Simulation summary

| formula | space group | functional | result | measured |
|---|---|---|---|---|
| Cs2SrCl4 | I4/mmm | DD-r2SCANH with spin-orbit coupling | calculated E_gap 8.5 eV | - |
| NaAg2SI | No. 38 | HSE06 | calculated lowest direct bandgap 1.55 eV | - |
| perovskite BaZrS3 | No. 62 | r²SCAN | ρ_calc 4.29 g/cm³; decomposition energy (negative if stable) -26 meV atom⁻¹; cohesive energy 5.46 eV atom⁻¹ | - |
| vanadium rhenium oxide (VRe2O9) | No. 36 | r2SCAN+U+rVV10 | atomic volume 15 A^3/atom | volume 15.43 Å³/atom (293 K, diffraction) |